Calculated properties

With PET-MAD corrected by r2SCAN, by classical dynamics, we obtain for CaPtH6 (R-3m) an Arrhenius barrier E_act for H diffusion at a vacancy fraction of 2% on H sites, by MD with a DFT-corrected force field of 0.08 eV.

With r2SCAN+rVV10, we obtain for the (210) facet of cubic BiBeSc3 (No. 221) a γ_surf of 1.4 J/m^2.

With DD-r2SCANH, we obtain for orthorhombic ScF3 (No. 62) a smallest vertical gap relative to the band gap E_g, both from DD-r2SCANH of 0.05 eV.

Calculations on tetragonal RhTiSr (No. 129) with r²SCAN yield a net magnetization of 0.0 μ_B/atom.

Calculations on tetragonal Ca2GeB2O7 (No. 113) with r²SCAN yield a ΔH_f of -2.8 eV/atom.

As measured, V3Pb5O12Cl (P63/m) has a volume of 15.98 Å³/atom (diffraction). Calculations on apatite-type V3Pb5O12Cl with r2SCAN+rVV10 yield a volume of 16 Å³/atom.

With r2SCAN, we obtain for GaAs (dopant: Be, doping density: 10^18.1/cm³, growth: 600 °C at anion share 0.42) (remark: an upper limit) a log₁₀ of the concentration of compensating charges in cm⁻³ of 12.

With GGA-PBE, we obtain for the (001) facet of tetragonal ReMo3Ba2P4 (No. 132) a γ_surf of 0.6 J/m^2.